DFT results

A neutral barium vacancy defect (Vac_Ba) in Ba2Mg (space group I4/mcm, #140) (24-atom cell, Ba-rich) was studied in RPBE (remark: doubtful: it includes the strain energy of another functional's geometry), where its defect formation enthalpy ΔHf equals 1.66 eV.
In experiments on GaSe (P-6m2), the ionisation energy is 5.4 eV (ultraviolet photoemission in ultrahigh vacuum). An ultrathin sheet of δ-gallium(II) selenide (3 layers) was studied in PBE+D4, where its ionisation energy equals 5.38 eV.
Selenium replacing sulfur (Se_S) in 1T-tantalum(IV) sulfide (1 in 18) was studied in optB88-vdW, where its electronic DOS in a window of about ±0.4 eV centered on the Fermi energy equals 0.440 states/eV per atom.
Within PBE+D3(BJ), ordered Mg0.5Zn0.5Cl2 (space group C2/m, #12) is found to have a Hill-averaged shear modulus GH of 12.53 GPa and a Hill Young's modulus EH of 32.00 GPa.
A (11-20) slab of Li3As (trilithium arsenide) (space group P6/mmm, #191) (4.5 Å film) was studied in PBE, where its surface energy σ equals 0.42 J m-2.
Within SevenNet-0 (machine-learned potential), Ti2HfCN2 (space group Imm2, #44) is found to have a cell volume per atom of 10.6 A^3/atom.
Na2Sr6BiSbO12 (space group R-3, #148) was studied in B3LYP (remark: doubtful: it includes the strain energy of another functional's geometry), where its energy of mixing ΔE_mix (reference states: NaSr3BiO6 and NaSr3SbO6, both in space group R-3c) equals 1.820 meV/atom.
Fe4Co (space group I4/mmm) was studied in PBEsol, where its spin polarisation near the Fermi level equals 25.01 % and its largest single-site spin moment (m_max) equals 2.621 Bohr magnetons.
Within PBEsol, AuCu3Sn4 (space group P-3m1, #164) is found to have a lowest optical phonon frequency at Γ (imaginary shown as negative) of 58.25 cm^-1.
The (010) surface of monoclinic HfO2 (space group P21/c) (7.8 Å film) was studied in SCAN (remark: doubtful: it includes the strain energy of another functional's geometry), where its surface energy σ equals 2.85 J m-2.
Within PBE, cobalt replacing silicon (Co_Si) (next to 1 Ge and 3 Si) in ordered Ge0.25Si0.75 (space group Cmcm, #63) (1 in 24) (remark: doubtful) is found to have a net spin magnetisation per cell of 0.334 Bohr magnetons and a largest single-site spin moment (m_max) of 0.167 Bohr magnetons.
Within PBEsol, Si substituting for In (site 1 of 2) in In2Al3Sb5 (space group R3m) (12.5% Si) is found to have a theoretical electronic gap between occupied and empty levels of 0.000 eV and a theoretical maximum gap around the Fermi energy of 0.213 eV.
HfMoO5 (space group Pm) was studied in r²SCAN+rVV10, where its theoretical Eg equals 1.00 eV.
VMo3N4 (space group P-3m1, #164) was studied in PBE, where its electronic DOS in a window of about ±0.4 eV centered on the Fermi energy equals 0.441 states/eV per atom.
In the lab, bulk LuVO4 (I41/amd) shows a band gap of 3.87 eV (luminescence excitation spectra). Within r²SCAN+rVV10, zircon-type lutetium vanadate(110) (space group I41/amd, #141) (7.5 Å film) is found to have a theoretical Eg of 3.01 eV.
Within r2SCAN, ordered Pt2Ge0.25Si0.75 (space group C2/m, #12) is found to have a lattice parameter a of 8.241 Å, a lattice constant b of 11.18 Å, a c of 4.121 Å and an interaxial angle β in the conventional cell of 94.62 degrees.